Measurements on unstrained CoPd (alloy, Fm-3m) find a saturation moment per atom of 1.165 μB (magnetic induction). GGA-PBEsol gives CoPd in R3̄m, no. 166 (uniaxial [0001] strain of +1.5%) a total magnetic moment per atom of 1.09 μB/atom.